Computed values

triclinic C28H22N4 (P-1) was studied in r2SCAN+rVV10, where its nearest neighbours (C–H) equals 1.08 Å, its nearest neighbours (C–N) equals 1.34 Å, its nearest neighbours (N–N) equals 1.35 Å and its nearest neighbours (C–C) equals 1.37 Å.

Ba2Pt2InSn3 (Cm) was studied in DFT-r2SCAN, where its plasma frequency equals 3.90 eV, its rms Fermi velocity equals 6.62 ×10⁵ m/s, its resistivity times mean free path equals 22.1 ×10⁻¹⁶ Ω m², its lowest plasma frequency equals 3.17 eV, its highest plasma frequency equals 4.33 eV and its resistivity times mean free path along best axis equals 18.2 ×10⁻¹⁶ Ω m².

Within r2SCAN+U, SrTb2Fe2O7 (P42/mnm) is found to have a nearest neighbours (Fe–O) of 1.95 Å, a nearest neighbours (Tb–O) of 2.19 Å and a nearest neighbours (Sr–O) of 2.58 Å.

hexagonal Hf6PdGa2 (P-62m) was studied in DFT-r2SCAN, where its permittivity at 633 nm (ε1) equals 4.9 and its permittivity at 633 nm (ε2) equals 21.

orthorhombic Y3Rh3Ga8 (Immm) was studied in DFT-r2SCAN, where its electrons per atom (filled shells, Ga 4p) equals 2.2 and its band centre from the Fermi level (filled shells, Ga 4p) equals -3.30 eV.

Within DFT-r2SCAN, monoclinic GeTe2O6 (C2/c) is found to have a volume of 21.1 Å³/atom. As measured, GeTe2O6 (P21/c) has a volume of 14.81 Å³/atom (293 K, diffraction).

Within DFT-r2SCAN, monoclinic Ti6Rh2N (P2_1/c) is found to have an interband ε2 (3 eV) of 18 and an interband ε2 (5 eV) of 8.3.

monoclinic Rb3DyBi2S6 (C2/m) was studied in r2SCAN+rVV10, where its mean Bader charge (Rb) equals 0.80 e, its mean Bader charge (Dy) equals 1.97 e, its mean Bader charge (Bi) equals 1.39 e and its mean Bader charge (S) equals -1.19 e.

Within DFT-r2SCAN, monoclinic Y6GaSe2S3 (C2/m) is found to have an interband ε2 (3 eV) of 5.7 and an interband ε2 (5 eV) of 5.2.

orthorhombic AgAl(SeO3)2 (Pna2_1) was studied in DFT-r2SCAN, where its nearest neighbours (Se–O) equals 1.69 Å, its nearest neighbours (Al–O) equals 1.88 Å and its nearest neighbours (Ag–O) equals 2.41 Å.

Na3MnOS3 (Cmc21) was studied in DFT-r2SCAN, where its volume equals 20.7 Å³/atom.

tau-boride Nb2Co21B6 was studied in DFT-r2SCAN, where its magnetisation equals 1.02 T and its spin polarisation at Fermi level equals -39 %.

Within DFT-r2SCAN, cubic GdYbCd2 (Fm-3m) is found to have a sizes of spin moments (with spin-orbit coupling, Gd) of 7.25 μB.

monoclinic SrAu2Sn2 (P2_1/m) was studied in DFT-r2SCAN, where its states at the Fermi level per eV per atom of its element (Sr 4d) equals 0.36, its states at the Fermi level per eV per atom of its element (Au 5d) equals 0.10, its states at the Fermi level per eV per atom of its element (Sn 5s) equals 0.071 and its states at the Fermi level per eV per atom of its element (Sn 5p) equals 0.49.

Ta2Nb5W5 (C2/m) was studied in DFT-r2SCAN, where its states at the Fermi level per eV per atom of its element (Ta 5d) equals 0.85, its states at the Fermi level per eV per atom of its element (Nb 4d) equals 0.73 and its states at the Fermi level per eV per atom of its element (W 5d) equals 0.57.

Within r2SCAN+rVV10, monoclinic In2NCl2 (C2/m) is found to have an electrons per atom (filled shells, In 5s) of 1.6, a band centre from the valence band top (filled shells, In 5s) of -3.54 eV, an electrons per atom (filled shells, In 5p) of 0.9, a band centre from the valence band top (filled shells, In 5p) of -3.44 eV, an electrons per atom (filled shells, N 2p) of 3.0 and a band centre from the valence band top (filled shells, N 2p) of -7.03 eV.

PdPt4S8 (R-3m) was studied in DFT-r2SCAN, where its nearest neighbours (Pt–S) equals 2.38 Å and its nearest neighbours (Pd–S) equals 2.58 Å.

tetragonal Sc2CuZn (P4/mmm) was studied in DFT-r2SCAN, where its field gradient Vzz (Sc) equals 0.16 ×10²¹ V/m², its field gradient's asymmetry (Sc) equals 0.00, its quadrupole coupling size (Sc) equals 0.875 MHz, its highest NQR line (Sc) equals 0.187 MHz, its field gradient Vzz (Cu) equals -0.04 ×10²¹ V/m² and its field gradient Vzz (Zn) equals -0.02 ×10²¹ V/m².

Ca3UNp2N6 (C2/m) was studied in DFT-r2SCAN, where its net magnetic moment equals 0.67 μB/atom.

Within DFT-r2SCAN, BaYPt2P2 (P-3m1) is found to have a bulk modulus of 106 GPa.

double perovskite La2ZnIrO6 was studied in DFT-HSE06, where its calculated least direct gap equals 1.45 eV.

orthorhombic La2MnGe3 (Pmm2) was studied in DFT-r2SCAN, where its magnetisation equals 0.29 T and its spin polarisation at Fermi level equals 5 %.

Within DFT-r2SCAN, monoclinic K2InPu3O12 (C2) is found to have an electron density of states mass of 3.0 m_e, an effective density of conduction states at 300 K of 1.3e+20 per cm³, a distance to the next conduction band of its spin of 0.00 eV, a distance to the conduction bottom of the other spin of 0.48 eV, a hole mass of 11 m_e and a hole density of states mass of 7.9 m_e.

Within DFT-r2SCAN, trigonal La2Ag2SnSi (P3m1) is found to have a states at the Fermi level of 0.11 per eV per atom.